Calculated properties

[r²SCAN] Os1 Si1 Zr1(001) surface (No. 62): surface energy = 2.65 J/m²
[r²SCAN] cadmium orthogermanate (No. 148): computed Kane energy of the transition across the least direct gap = 0.00 eV
[r²SCAN] Ca1 O8 Si3 Zn1 (No. 2): volume = 13.0 Å³ per atom; vs experiment: volume = 12.99 Å³/atom (293 K, diffraction)
[Meep, on r2SCAN+rVV10 with the gap of HSE06] Ba5Bi2O2 (Ima2): efficiency of a flat lens's zone at 633 nm = 11 %